rev-vdW-DF2 gives GaPtLaSi in Cmcm a ΔEf of -0.97 eV atom⁻¹.

PBEsol+DMFT predicts that BaVS3 in Pm-3m has a largest paramagnetic-state d-shell local moment at long times of 0.469 μB, a largest instantaneous d-electron local moment of 1.857 μB and a quasiparticle mass enhancement of 1.382.

PBEsol predicts that ZrBaO₃ in I4/mcm (shear strain of +2.25% between the [110] and [001] directions) has a calculated min. direct gap of 3.106 eV. Measurements on unstrained ZrBaO3 (cubic perovskite, Pm-3m) find a smallest direct gap of 4.89 eV (UV-visible transmittance).

r2SCAN gives LaSn2BiO6 in R-3 (+0.5% uniaxial strain along [11-20]) an energy relative to the unstrained structure of 0.041 meV atom⁻¹ and a uniaxial stress (tension positive) of 0.274 GPa.